Calculated properties

Q: What does PBE give for NiCu5(010) surface [C2/m] (5.4 Å thin film) (remark: doubtful)?
A: The N(E) within ~0.2 eV of E_F is 0.432 states/eV per atom.

Q: What does PBEsol give for hexagonal MoP (with -0.8% equibiaxial strain applied parallel to (0001))?
A: The N(E) within ~0.4 eV of E_F is 0.395 states/eV per atom.

Task: estimate the PBEsol result for a neutral Ta vacancy in a sheet of TaS2 (36 atoms per supercell).
Answer: N(E) within ~0.4 eV of E_F 0.367 states/eV per atom

Task: estimate the PET-OMAD-S (machine-learned potential) result for InScO3(001) surface [C2/m] (13.1 Å thin film).
Answer: surface energy 0.8 J/m²

Q: What does PBEsol give for As at the C position (site 2 of 6) in ZrSiC2 [P3m1] (site fraction 1/24)?
A: The unit-cell parameter a is 3.323 Å, the c lattice constant is 16.91 Å, the mean dopant-site bond length (CN = 4) is 2.289 Å and the lattice volume change on a per-atom basis is 2.729 %.

Q: What does PBE give for In5P2As2Sb(100) surface [I-4m2] (4.3 Å thin film) (remark: doubtful: it includes the strain energy of another functional's geometry)?
A: The surface energy is 0.4 J/m².

Q: What does PBEsol give for a neutral C interstitial in Nb6CN2 [P-3m1] (36-atom cell)?
A: The largest host-atom relaxation distance is 0.166 Å.

Q: What does PBEsol give for the (0001) surface of beta-Sn3N4 [P63/m] (8.6 Å film)?
A: The nearest-neighbor distance averaged over all atoms is 2.007 Å, the vertical distance between the film's topmost and bottommost nuclei is 7.622 Å and the shortest interatomic distance is 1.951 Å.

Q: What does PBE give for LaCu2Si2(100) surface [I4/mmm] (6.2 Å thin film)?
A: The nearest-neighbor distance averaged over all atoms is 2.543 Å, the vertical distance between the film's topmost and bottommost nuclei is 4.352 Å and the shortest interatomic distance is 2.383 Å.

Task: estimate the LDA result for the (11-20) surface of NiPd [R-3m] (6.6 Å film).
Answer: computed band gap 0.0 eV

Task: estimate the r²SCAN+D3(BJ) result for the (0001) surface of 4H-Ag [P63/mmc] (7.0 Å film) (remark: doubtful).
Answer: N(E) within ~0.2 eV of E_F 0.287 states/eV per atom

Task: estimate the PBEsol result for CdZnSe2 [P-4m2].
Answer: computed largest energy gap near the Fermi level 0.715 eV and computed electronic gap between occupied and empty levels 0.715 eV
In the lab, CdZnSe2 (alloy, F-43m) shows a band gap of 2.1 eV (experimental value quoted from Adachi's 2009 compilation).

Q: What does rev-vdW-DF2 give for Ga2SeS [C2/m]?
A: The electron effective mass m* is 0.14 m₀.

Task: estimate the r²SCAN result for Co4SiGe3 [Cm] (remark: doubtful: it includes the strain energy of another functional's geometry).
Answer: formation energy -0.1 eV atom⁻¹

Q: What does LDA give for RbKBa6 [P-6m2]?
A: The volume per atom is 51 Å3/atom.

Task: estimate the PBEsol+D3 result for a two-dimensional structure of BiTeI [P63mc] (thickness 1 layer) (remark: doubtful).
Answer: E_vac − E_CBM 3.9 eV

Task: estimate the LDA result for a neutral Si vacancy (next to 1 Ge and 3 Sn) in SnGe5Si2 [P3m1] (relative to the pure elements, supercell of 32 atoms) (remark: doubtful: it includes the strain energy of another functional's geometry).
Answer: formation energy E_f 1.6 eV

Task: estimate the PBEsol result for LaIrSi3(100) surface [I4mm] (6.4 Å thin film).
Answer: vacuum work function 4.1 eV

Task: estimate the PET-OMAD-S (machine-learned potential) result for SnSi2Ge3 [I-4m2].
Answer: lowest optical-branch frequency at the BZ center (negative for an imaginary mode) 52.65 cm-1

Q: What does r²SCAN+rVV10 give for a two-dimensional structure of HfSnS2Se2 [Pm] (number of layers: 2) (remark: doubtful)?
A: The vacuum work function is 6.1 eV.

Q: What does MACE-MPA-0 (machine-learned potential) give for CoNi4Cu [Cm]?
A: The bulk elastic modulus is 186 GPa.

Q: What does SevenNet-l3i5+D3(BJ) (machine-learned potential) give for AgAsO2 [C2]?
A: The volume per atom is 16 Å3/atom.

Q: What does r²SCAN+D3(BJ)-ATM give for a two-dimensional structure of ZnSn3O4 [I4mm] (number of layers: 2)?
A: The electron effective mass m* is 0.79 m₀.

Task: estimate the PBEsol result for HfZrN2 [P-6m2].
Answer: unit-cell parameter a 3.142 Å and c lattice constant 5.412 Å

Q: What does PBEsol give for GeSiO4 [C2]?
A: The computed band gap is 3.9 eV.

Task: estimate the r²SCAN result for V2MnFe(110) surface [P4/mmm] (6.0 Å thin film) (remark: doubtful).
Answer: surface energy 2.3 J/m²

Task: estimate the r²SCAN result for orthorhombic PdSi.
Answer: N(E) within ~0.2 eV of E_F 0.231 states/eV per atom

Q: What does WC give for Cu at the Ni position in NiO [Fm-3m] (dopant: Cu, 25%) (remark: not the ground state)?
A: The N(E) within ~0.4 eV of E_F is 0.884 states/eV per atom, the spin polarization near the Fermi level is -13.91 %, the net μ_spin per cell is 1.999 μ_B and the max. atomic spin moment m_s is 0.545 μ_B.

Q: What does PBE give for CoNiB2 [Amm2] (remark: doubtful: it includes the strain energy of another functional's geometry)?
A: The formation energy is -0.3 eV atom⁻¹.

Q: What does LDA give for HfTiO4 [P-421m]?
A: The unit-cell parameter a is 4.649 Å, the c lattice constant is 6.091 Å, the density is 7.326 g/cm^3, the nearest-neighbor distance averaged over all atoms is 1.951 Å and the shortest interatomic distance is 1.928 Å.
Measurements on HfTiO4 (Pbcn) find a density of 7.21 g/cm³.

Task: estimate the LDA result for Y2Pd2Pb [P4/mbm] (remark: doubtful).
Answer: N(E) within ~0.2 eV of E_F 0.560 states/eV per atom

Task: estimate the PET-OMat-S (machine-learned potential) result for SrCo2As2 [I4/mmm].
Answer: volume per atom 18 Å3/atom